- Ge₅Si₇C₄ (space group No. 6), uniaxially strained by +1% along [001]: MACE-MPA-0 (machine-learned potential) strain energy Es 0.500 meV/atom, stress along the uniaxial loading direction (positive for tension) 1.027 GPa
- intermetallic Hf₃FeRh₂ (space group No. 123), +2.4% equibiaxial strain in (001), other strain components zero: PBEsol+DMFT highest long-lived on-site d-electron moment in the paramagnetic (PM) phase 0.840 μB, max. d-shell μ_inst 1.852 μB, mass enhancement factor 1.654
- Sr2NCl (space group Fd-3m): HSE06 calculated E_gap 2.4 eV
- AuKPSe₃ (space group No. 12), uniaxially strained by -1.2% along [100]: PBEsol atomic volume 26 Å^3/atom
- C₇H₄NiO₂S₇ (space group No. 15), at 2 gigapascals: r2SCAN hole effective mass (harmonic mean over directions) 4.097 m₀
- intermetallic NiRu₂Cu₅ (space group No. 47): r2SCAN atomic volume 12 Å^3/atom
- TiPbGe₂O₇ (space group No. 5): HSE06 calculated E_gap 3.7 eV
- tin rhenium sulfide (SnReS₄) (space group No. 12): rVV10 near-Fermi-level density of states (DOS, window half-width ≈ 0.2 eV) 0.632 states/eV per atom, spin polarization ratio near the Fermi energy 43.90 %, largest local magnetic moment (spin contribution) 0.726 μB
- scandium selenide (ScSe₃) (space group No. 63), uniaxially strained by +1.2% along [010]: LDA near-Fermi-level density of states (DOS, window half-width ≈ 0.2 eV) 0.194 states/eV per atom
- C₂H₉N₁₁O₈ (space group No. 15), at 0.5 gigapascals: r²SCAN+D3(BJ) (remark: doubtful: two programs disagree under rVV10) me* 5.49 m₀
- zinc oxide (ZnO₂) (space group No. 225): TPSS near-Fermi-level density of states (DOS, window half-width ≈ 0.2 eV) 1.218 states/eV per atom, avg. Fermi velocity vF 2.897 10⁵ m/s
- indium bismuth telluride (InBiTe₂) (space group No. 15): MACE-MPA-0 (machine-learned potential) (remark: without LO-TO splitting) highest-frequency Γ mode without LO–TO splitting 137 1/cm
- intermetallic RhIn₃ (space group No. 62), at 4 gigapascals: LDA (remark: doubtful: it includes the strain energy of another functional's geometry) H − H(P42/mnm) -30.64 meV/atom
- PtScNS (space group No. 123): PBEsol near-Fermi-level density of states (DOS, window half-width ≈ 0.2 eV) 0.233 states/eV per atom, avg. Fermi velocity vF 10.02 10⁵ m/s, shear modulus (VRH average) 50.38 GPa, VRH Young's modulus 137.7 GPa, C11 349.6 GPa, C12 179.5 GPa
- C₃H₃IO₂ (space group No. 64), at 2 gigapascals: r²SCAN+D3(BJ) lattice parameter a 5.822 Å, lattice constant b 5.387 Å, c-axis length 27.02 Å, volumetric mass density 3.103 g/cc, ⟨dNN⟩ 1.211 Å, shortest H–X distance (X in the first shell) 1.014 Å; vs expt.: C3H3IO2 (Cmce): a = 6.484, b = 5.637, c = 27.519 Å (213 K, diffraction, on the paper's own axes)
- Cu₃AsSeS₃ (space group No. 38): PBEsol near-Fermi-level density of states (DOS, window half-width ≈ 0.4 eV) 0.327 states/eV per atom, energy difference ΔE with respect to the Cm ordered configuration 1.039 meV/atom